zirconium disulphide (ZrS₂), free-standing 2D crystal, uniaxially strained by -0.75% along a shortest lattice vector
functional: GGA-PBE
energy relative to the unstrained cell: 0.553 meV/atom
uniaxial stress, positive in tension: -0.555 N/m

Bi₂Se₂Te, free-standing 2D crystal
functional: r²SCAN
remark: doubtful
electron affinity: 5.03 eV

SrMgCuSb2 (P3m1)
functional: GGA-PBEsol
density of states within about 0.2 eV of the Fermi level: 0.445 states/eV per atom

TiNbO4 (I-4m2)
functional: r²SCAN
remark: doubtful: it includes the strain energy of another functional's geometry
formation energy: -3.02 eV/atom

Cd2Hg2SeTe3 (Cm), +2.25% shear strain between [100] and [010]
functional: RPBE
energy relative to the unstrained cell: 0.565 meV/atom
shear stress: 0.229 GPa

rhombohedral HgMgS₂ (R3m, no. 160)
functional: LDA
lattice constant a: 4.063 Å
lattice constant c: 19.58 Å
density: 5.144 g/cm³
mean distance to the nearest neighbour: 2.452 Å
shortest distance from S to its first shell of neighbours: 2.426 Å
longest distance from S to its first shell of neighbours: 2.523 Å

tetragonal aluminum orthotantalate (AlTaO₄) (I4₁/amd, no. 141)
functional: HSE06@PBE
calculated smallest direct gap: 5.993 eV

monoclinic C₅Hf₆N (C2/m, no. 12)
functional: r²SCAN
density of states within about 0.4 eV of the Fermi level: 0.133 states/eV per atom

Pt2PdNiSi4 (Pm), at 4 GPa
functional: GGA-PBE
volume: 14.2 Å³/atom

SrGeCO (P3m1)
functional: GGA-PBEsol
lowest optical phonon at the zone centre (negative if imaginary): 91.45 cm⁻¹

tetragonal CdO₂Zn (P4mm, no. 99)
functional: rVV10
remark: doubtful
density of states within about 0.4 eV of the Fermi level: 0.138 states/eV per atom

orthorhombic Cu₂HfZr (Pmma, no. 51), 16 GPa
functional: GGA-PBE
volume: 15.6 Å³/atom

orthorhombic HfO₄Sn (Cmmm, no. 65), +0.8% equibiaxial strain in (010)
functional: GGA-PBEsol
calculated band gap: 2.15 eV

hexagonal MoS₂Se₂W (P6̄m2, no. 187), -1.5% equibiaxial strain in (0001)
functional: HSE06
calculated smallest direct gap: 1.167 eV
expt.: MoS2Se2W (alloy, P63/mmc): optical gap 1.74 eV (nanostructure, UV-Vis absorbance)

Ag2S (Cmcm), -1.2% biaxial strain in the (100) plane
functional: GGA-PBEsol
remark: without LO-TO splitting
highest zone-center phonon: 288 cm-1

GaSb (Fm-3m)
functional: LDA
density of states within about 0.2 eV of the Fermi level: 0.552 states/eV per atom
mean Fermi velocity: 11.85 10⁵ m/s